DFT results

With DFT (PBEsol), we obtain for Bi2Pt(001) surface [Pnnm] (10.4 Å film) a calculated electronic band gap of 0.00 eV. Measurements on bulk Bi2Pt (phase not stated) find a band gap of 0 eV (a metal, no gap).

Calculations on SnZrSr2O6(010) surface [P2_1/c] (11.5 Å film) with hybrid DFT (HSE06) yield a calculated electronic band gap of 4.30 eV.

With SOGGA11, we obtain for chalcopyrite ZnGeAs2 a calculated electronic band gap of 0.46 eV. Experimentally, ZnGeAs2 (I-42d) has a band gap of 1.15 eV.

With DFT (PBEsol), we obtain for SrBa(10-10) surface [P-3m1] (3.7 Å film) a calculated electronic band gap of 0.00 eV.

Calculations on Rh5Si3 [Pbam] with rMS-RPBEl yield a calculated electronic band gap of 0.00 eV.

Calculations on Sn4Cu2Ni(001) surface [C2/m] (5.1 Å film) with hybrid DFT (HSE06) yield a calculated electronic band gap of 0.00 eV.

With hybrid DFT (HSE06), we obtain for Al3Pt3Zr2Hf [Amm2] a calculated electronic band gap of 0.00 eV.

With hybrid DFT (HSE06), we obtain for the (010) surface of Tl2HgSe2 [Pbam] (17.1 Å film) a calculated electronic band gap of 1.67 eV.